Calculations on Hf2NbVSi4 (space group Pmmm) with PET-OMAD-S (machine-learned potential) yield a lowest q = 0 optical phonon frequency ν_opt (minus sign if imaginary) of -105.8 cm^-1. With PBE, we obtain for a 2D sheet of MnGaAlTe4 a theoretical band gap of 0.00 eV. Calculations on InVS2Se2 (space group Cm) (+0.75% axial strain in the [001] direction) with PBE+D3(BJ) yield an a of 11.22 Å, a b lattice parameter of 3.621 Å, a cell length c of 6.669 Å, a theoretical density of 4.905 g/cc, a mean nearest-neighbour distance of 2.434 Å and a minimum first-shell distance around S of 2.330 Å. With PBE+D3(BJ), we obtain for Ba3B (space group P63/mcm) a theoretical band gap of 0.00 eV. Calculations on MnPtAgPb (space group F-43m) with PBE yield a density of electronic states g(E) within roughly 0.4 eV on either side of the Fermi level of 0.419 states/eV per atom, a spin polarization near the Fermi level of -15.58 % and a largest atomic spin magnetic moment of 3.832 μB. Calculations on a 2D sheet of SnSSe with PBEsol yield an a of 3.720 Å, a mean nearest-neighbour distance of 2.623 Å and a height difference Δz between the highest and lowest atoms of 3.061 Å. With PBEsol, we obtain for WAl (space group Cmme) a cell volume per atom of 15.6 Å³ per atom. With r2SCAN, we obtain for NbN (space group I41md) a Hill-averaged shear modulus GH of 245.2 GPa, a Hill-averaged Young's modulus of 590.2 GPa, a single-crystal elastic constant C11 of 726.7 GPa, a single-crystal elastic constant C12 of 152.3 GPa and a single-crystal elastic constant C13 of 146.8 GPa. Experiment gives NbN (hexagonal epsilon-NbN, P63/mmc) a shear modulus of 200.5 GPa (ceramic, 300 K, ultrasonic interferometry). Experiment gives NbN (hexagonal) a Young's modulus of 480 GPa. Calculations on CdZnSSe (space group Pmm2) with PBE yield an electron band mass of 0.10 m_0. Calculations on 3R-CuRhO2 (strained +1.5% in shear between [0001] and [1-100]) with PBEsol (remark: doubtful) yield a harmonic average of the effective mass of holes over crystal directions of 1.955 m_0. Calculations on ordered Ga0.5Al0.5N (space group R3m) (biaxially strained by +1% in the (11-20) plane) with HSE06@PBE yield a theoretical band gap of 3.82 eV. With PBEsol, we obtain for pyrite-type GeO2 (same cell size and shape as RuO2) a Hill-averaged shear modulus GH of 119.6 GPa, a Hill-averaged Young's modulus of 294.4 GPa, a single-crystal elastic constant C11 of 337.6 GPa, a single-crystal elastic constant C12 of 104.4 GPa and a single-crystal elastic constant C44 of 121.6 GPa. Measurements on unstrained GeO2 (amorphous) find a shear modulus of 18 GPa and a Young's modulus of 43.1 GPa. With r²SCAN+rVV10, we obtain for wurtzite GaP (space group P63mc) (at 1.5 GPa) a theoretical density of 4.234 g/cc, a mean nearest-neighbour distance of 2.338 Å and a minimum pair distance r_min around Ga sites of 2.338 Å. In experiments on GaP (zincblende, F-43m) at ambient pressure, the density is 4.13 g/cm³ (300 K). With PW91, we obtain for Ir2PtNiSi4 (space group Pm) a density of electronic states g(E) within roughly 0.2 eV on either side of the Fermi level of 0.192 states/eV per atom. Calculations on Mo6CoAg (space group Pm-3) (+0.8% biaxial strain in the (001) plane) with PBEsol yield a cell volume per atom of 15.0 Å³ per atom. Calculations on ScTaO4 (space group P21) (biaxially strained by +4.5% in the (100) plane) with GW (G0W0 from PBE) yield a theoretical band gap of 4.30 eV.